Calculated properties

r²SCAN predicts that Nb₃C₃Sb [R3m] has a computed band gap of 0.00 eV. HSE gives KNdTc₂O₆ [R32] (remark: 4f levels left out) a computed band gap of 2.70 eV. r²SCAN predicts that Ba2Sb [I4/mmm] has a computed band gap of 0.00 eV. r²SCAN predicts that Ru₃Ge₂ [I4/mmm] has a computed band gap of 0.00 eV. HSE gives CoF₃ [C2/m] a computed band gap of 4.14 eV. HSE predicts that Al(IO₃)F₂ [P6₃] has a computed band gap of 4.30 eV. HSE gives Hf₂GaSb₃ [P4̄m2] a computed band gap of 0.00 eV. HSE gives SrCaVWO₆ [P1̄] a computed band gap of 1.31 eV. HSE gives Rb2PdCr2Te4 [Fmmm] a computed band gap of 1.21 eV. r2SCAN+U+rVV10 predicts that MnF [P4̄m2] has a computed band gap of 0.00 eV. r²SCAN gives Mg2O [P21/m] a computed band gap of 0.00 eV. r²SCAN gives CaSc₂Si₂ [I4/mmm] a computed band gap of 0.00 eV. r²SCAN predicts that La₂PtGe₂ [C2/m] has a computed band gap of 0.00 eV. HSE gives Sr₃Mn₂Sb₂Te₂ [R3̄m] a computed band gap of 1.09 eV. r²SCAN gives Co2Ge [Fmmm] a computed band gap of 0.00 eV. In the lab, Co2Ge (hexagonal, P63/mmc) shows a band gap of 0 eV (metallic, no gap). r²SCAN predicts that AuAlSi2 [Cmc21] has a computed band gap of 0.00 eV. HSE gives MgRu₂O₆ [P3̄1m] a computed band gap of 2.01 eV. r²SCAN predicts that BaTi₄Cu₂ [P4/mmm] has a computed band gap of 0.00 eV. r²SCAN gives Th₂ZnIn [Fm3̄m] a computed band gap of 0.00 eV. r²SCAN gives Ba₃SrSc₂Os₂O₁₂ [Pn3̄m] a computed band gap of 0.49 eV. HSE gives Mg₂NbN₃ [C2/c] a computed band gap of 1.25 eV. HSE06+D3 predicts that CuSnP [R3m] has a computed band gap of 0.00 eV. r2SCANh predicts that Cs4In4Si4O15 [P1] has a computed band gap of 3.13 eV. r2SCAN+rVV10 predicts that chalcopyrite CuAlS₂ has a computed band gap of 2.23 eV. When it is measured, the band gap is 3.49 eV (300 K, optical). r²SCAN gives K3Ni3Ta3SiO17 [P3m1] a computed band gap of 1.19 eV. r2SCAN+rVV10 gives LaAlSiS₅ [Cc] a computed band gap of 2.95 eV. r2SCAN+rVV10 gives Mg₂O(CN₂) [C2/m] a computed band gap of 3.92 eV. HSE gives CsZr₃F₁₃ [R3̄m] a computed band gap of 7.93 eV. HSE gives Cu2FeF6 [C2/c] a computed band gap of 2.10 eV. HSEsol gives RbAuCl3 [I4/mmm] a computed band gap of 1.33 eV. r²SCAN gives ScPtSi [P6̄2m] a computed band gap of 0.00 eV. r2SCAN+rVV10 predicts that Sc₂V₃Sb₄ [P6₃/mmc] has a computed band gap of 0.00 eV.